DFT results

Mg<sub>4</sub>IrPtAl<sub>2</sub> (space group P-6m2, hexagonal), +2% biaxial strain in the (0001) plane, other dimensions held / HSE06 hybrid DFT / calculated energy gap 0.0 eV
Sn<sub>3</sub>Si<sub>5</sub>C<sub>6</sub>Ge<sub>2</sub> (space group P3m1, trigonal), +1.6% biaxial strain in the (0001) plane / HSE06 hybrid DFT / calculated energy gap 0.0 eV
V6O (space group P-31m), on the lattice of Fe6O / TM / calculated energy gap 0.0 eV
NbW7 (space group P4/mmm), at 4 GPa / DFT-LDA / calculated energy gap 0.0 eV
ScSbSe<sub>3</sub> (space group P2<sub>1</sub>/m, monoclinic) / HSE06+D3 / calculated energy gap 1.1 eV
Ga<sub>2</sub>BN<sub>3</sub> (space group Imm2, orthorhombic) / GW (G₀W₀@HSE06) / calculated energy gap 4.5 eV
ZnCdMnNbO<sub>6</sub> (space group P1, triclinic), spins alternating (100) planes / HISS / calculated energy gap 4.2 eV
Au<sub>7</sub>In<sub>2</sub>Ga<sub>2</sub> (space group C2/m, monoclinic), -1.5% biaxial strain in the (001) plane / optB88-vdW / calculated energy gap 0.0 eV
GaSb (space group Pa-3, cubic), -0.8% biaxial strain in the (111) plane / HSE06 hybrid DFT / calculated energy gap 0.0 eV; vs expt.: unstrained GaSb (sphalerite, F-43m): band gap 0.72 eV (at Γ)
MgCdS2 (space group Cm) / r2SCAN meta-GGA / calculated energy gap 2.6 eV
Cs<sub>2</sub>AuBi (space group Cmcm, orthorhombic), +3% biaxial strain in the (001) plane / HSE06 hybrid DFT / calculated energy gap 1.3 eV
Hf<sub>2</sub>Ti<sub>2</sub>NbN<sub>5</sub> (space group R-3m, rhombohedral), +1.2% biaxial strain in the (0001) plane / GAM / calculated energy gap 0.0 eV
MgHg5S6 (space group C222) / r²SCANh / calculated energy gap 0.9 eV
K<sub>2</sub>CAs<sub>2</sub> (space group I4/mmm, tetragonal) / GGA-PBEsol / calculated energy gap 1.2 eV
LaCoGa2 (space group Cmcm) / MS-PBEl / calculated energy gap 0.0 eV
ordered Ru<sub>2</sub>Si<sub>1.5</sub>Ge<sub>1.5</sub> (space group C222, orthorhombic) / MS1 / calculated energy gap 0.4 eV
BaMg<sub>2</sub>GaO<sub>4</sub>F (space group I4/mcm, tetragonal) / HSE06 hybrid DFT / calculated energy gap 4.9 eV
Hf<sub>4</sub>CP (space group I4<sub>1</sub>md, tetragonal) / r²SCAN+rVV10 / calculated energy gap 0.0 eV
FeGe2 (space group P4/mmm), spins alternating (001) planes / GGA-PBEsol / calculated energy gap 0.0 eV; vs expt.: FeGe2 (I4/mcm): band gap 0 eV (metallic, no gap)
Sn<sub>2</sub>Mg<sub>2</sub>SSe<sub>3</sub> (space group P3m1, trigonal), on the lattice of Pb2Mg2SSe3 / HSE06 hybrid DFT / calculated energy gap 1.4 eV
Ba<sub>2</sub>WCuO<sub>6</sub> (space group I4/mmm, tetragonal), +2% biaxial strain in the (001) plane / r2SCAN meta-GGA (remark: doubtful: the gap is so narrow that the bands may be crossed or inverted) / calculated energy gap 0.1 eV
Mg<sub>4</sub>Sn<sub>3</sub>S<sub>7</sub> (space group Imm2, orthorhombic), at 1.5 GPa / r²SCANh / calculated energy gap 0.7 eV
Re<sub>2</sub>GaC (space group P6<sub>3</sub>/mmc, hexagonal) / HSE12 / calculated energy gap 0.0 eV
La<sub>3</sub>TiO<sub>4</sub>Cl<sub>5</sub> (space group Pnma, orthorhombic), -1% biaxial strain in the (100) plane / r²SCAN+D3(BJ) / calculated energy gap 4.0 eV
Mg<sub>3</sub>MoN<sub>4</sub> (space group Pmn2<sub>1</sub>, orthorhombic), -0.75% biaxial strain in the (010) plane / DSH / calculated energy gap 5.1 eV
C<sub>6</sub>H<sub>16</sub>O<sub>14</sub> (space group P-1, triclinic), at 4 GPa / HSE06+D3 / calculated energy gap 7.1 eV
Ba2Si3O8 (space group P21), +1.5% biaxial strain in the (001) plane, other dimensions held / r²SCAN+D3(BJ)-ATM / calculated energy gap 5.1 eV
Ba<sub>3</sub>Mg<sub>2</sub>Cu<sub>2</sub>Sb<sub>4</sub> (space group P-3m1, trigonal) / HSE06 hybrid DFT (remark: doubtful: the k-points may have missed a band edge, or a crossing of bands) / calculated energy gap 0.8 eV
Mg3SnSi2O8 (space group C2/m) / BEEF-vdW / calculated energy gap 2.4 eV
CO2-III (space group Cmce) / HSE06+D3 / calculated energy gap 8.3 eV
Ti<sub>3</sub>NbMn<sub>4</sub> (space group Fmmm, orthorhombic) / HSE06 hybrid DFT / calculated energy gap 0.0 eV
Nb<sub>5</sub>W<sub>2</sub> (space group R-3m, rhombohedral), on the lattice of V5W2 / HISS / calculated energy gap 0.0 eV